Crystal; Symmetry; Case; observed; Functional; Remark; Result
Ti2N; P-3m1; -; -; HSE12s; -; min. optical phonon freq. at Γ (imag. as negative) 220.8 cm⁻¹
AlZn2Pt; P4/mmm; -; -; BEEF-vdW; -; cell volume per atom 14.9 Å³/atom
Ba2ZrPbO6; Fm-3m; -; -; SevenNet-l3i5 (machine-learned potential); -; elastic Debye temperature θD 415.9 K
Mo2RhCu; Pmmm; -; -; r2SCAN meta-GGA; -; enthalpy of formation 0.03 eV atom⁻¹
Cu2ZnSnS4; I-42m; -; -; r2SCAN meta-GGA; -; computed minimum direct band gap 0.332 eV
SnPt2Rh; P4/mmm; -; -; optB88-vdW; -; cell volume per atom 16.5 Å³/atom
CsAuCdTe2; Cmme; -; -; r2SCAN+rVV10; -; computed minimum direct band gap 2.266 eV
Ni7Mn; Fm-3m; -0.75% (001) biaxial strain; -; r2SCAN meta-GGA; -; cell volume per atom 10.8 Å³/atom
TlBa2AgI6; R3; -; -; r2SCAN meta-GGA; without LO-TO splitting; highest-frequency Γ mode without LO–TO splitting 100 cm⁻¹
PdNb2S4Se2; C2/m; -; -; HISS; -; computed E_gap 0.00 eV
Hf4RhGa; P4/mmm; -; -; DFT (PBEsol); without LO-TO splitting; highest-frequency Γ mode without LO–TO splitting 183 cm⁻¹
MnFePt4Ni4; P2/m; -; -; PBEsol+SOC; not the ground state; net spin moment 0.93 μB per atom
Co4Si3Ge5; P-43m; -; -; PBEsol+DMFT; -; "largest screened d-shell local moment in the paramagnetic phase 0.044 μ_B; highest instantaneous on-site magnetic moment of the d electrons 1.300 μ_B; quasiparticle mass enhancement factor m*/mb 1.143"
Ta2MgO6; C2/m; -; Ta2MgO6 (P42/mnm): volume 11.38 Å³/atom (diffraction); r2SCAN meta-GGA; -; cell volume per atom 12.4 Å³/atom
Sn3InLu2O6; C2/m; -3% (010) biaxial strain; -; SevenNet-l3i5 (machine-learned potential); -; "strain energy 21.98 meV/atom; average in-plane stress (tensile positive) -7.545 GPa"
Cd2Co2Ge; P-3m1; -; -; r2SCAN meta-GGA; -; "crystal density 8.757 g cm⁻³; average nearest-neighbor distance ⟨dNN⟩ 2.488 Å; cell length a 4.019 Å; lattice parameter c 5.631 Å; average nearest-neighbor distance at the 11-coordinate Cd site 2.864 Å"
KAlSnO4; I-4; -; -; HSE06 hybrid DFT; -; conduction-band effective mass 0.49 m_0
TiAg2S3; Cmc2_1; -; -; SevenNet-0 (machine-learned potential); -; enthalpy of formation -0.62 eV atom⁻¹
Zr2AgAuZn2; P-6m2; -; -; DFT (PBEsol); -; "density of states within about 0.2 eV of the Fermi energy 0.538 states/eV per atom; Hill-averaged shear modulus GH 54.06 GPa; VRH Young's modulus 142.0 GPa; c11 247.3 GPa; c12 93.21 GPa; c13 76.82 GPa"
zinc-blende MgSe; F-43m; +1.2% biaxial strain in the (111) plane; unstrained MgSe (zinc blende, F-43m): band gap 4.05 eV (300 K); GLLB-SC; -; computed E_gap 4.81 eV
K4GaBr5; I4; +1% biaxial strain in the (001) plane; -; r2SCAN meta-GGA; -; lattice strain perpendicular to the (001) planes -0.249 %
3R-MoSSe; R3m; -1.5% (0001) biaxial strain; -; HSE06+D3(BJ); -; computed minimum direct band gap 2.246 eV
Ir2Ta2La; I4/mmm; -; -; HSE06 hybrid DFT; without LO-TO splitting; highest-frequency Γ mode without LO–TO splitting 206 cm⁻¹
AlGaIn4N6; P3m1; -; -; GFN1-xTB (tight binding); -; bulk modulus B0 83 GPa